Computed values

## cubic SrZrO3 (Pm-3m)
GW (G0W0@LDA) results
calculated direct gap E_g,dir: 5.442 eV

## CeB6 (Pm-3m)
MACE-MPA-0 (machine-learned potential) results
VRH shear modulus G: 83.54 GPa
VRH Young's modulus: 217.9 GPa
elastic stiffness constant C11: 392.9 GPa
elastic stiffness constant C12: 81.79 GPa
elastic stiffness constant C44: 53.63 GPa
ν_H: 0.304
expt.: C11 508 GPa (CsCl-type), C12 16 GPa (CsCl-type), C44 79 GPa (CsCl-type)

## KScO2 (R-3m), under biaxial strain of -0.8% in the (0001) plane
DFT (PBE) results
unit-cell edge length a: 3.222 Å
cell parameter along the c axis: 18.53 Å
density: 3.469 g/cm^3
average nearest-neighbor distance ⟨d_NN⟩: 2.302 Å
shortest center-to-vertex distance in the K coordination polyhedron: 2.723 Å
longest K bond length in the first coordination shell: 2.723 Å
expt.: unstrained KScO2 (α-NaFeO2 type, R-3m): a = 3.22, c = 18.3 Å (powder), density 3.46 g/cm³ (powder)

## MgCd2S3 (Pmn21)
PET-OMAD-S (machine-learned potential) results
formation energy per atom: -0.89 eV atom⁻¹

## full-Heusler Co2MnGa
DFT (PBE) results
remark: without LO-TO splitting
highest-frequency Γ mode without LO–TO splitting: 257 cm-1
expt.: Co2MnGa (Fm-3m): highest zone-centre phonon 260 cm⁻¹ (film, room-temperature infrared reflectance and transmittance)

## Pb4Sn3Se7 (R-3m), under biaxial strain of +2% in the (0001) plane
MACE-MPA-0 (machine-learned potential) results
ΔE vs. the undeformed cell: 3.861 meV atom⁻¹
average of the two in-plane principal stresses (tension taken as positive): 1.056 GPa

## CdZn5STe5 (P3m1)
DFT (PBEsol) results
remark: doubtful: the gap is so narrow that the bands may be inverted
directionally averaged hole effective mass (harmonic mean): 0.232 mₑ

## Sc2TeSe (R-3m)
DFT (PBE) results
remark: doubtful
Fermi-surface average of v_F: 3.433 10⁵ m/s